SnCoNb half-Heusler, (001) in-plane biaxial strain of -1.5%
functional: GW (G0W0 from PBE)
calculated smallest direct gap: 1.651 eV

MoW3Se7Te (space group #156), +2% [1-100] uniaxial strain
functional: PBE0@PBE
calculated smallest direct gap: 2.202 eV

Sn2SO, sheet, +2% in-plane biaxial strain
functional: GGA-PBE
calculated smallest direct gap: 1.771 eV

Sb2WO6 (space group #41)
functional: GGA-PBEsol
calculated smallest direct gap: 1.251 eV
lab value: Sb2WO6 (P-1): band gap 2.38 eV (nanostructure, UV-vis absorption edge of a suspension)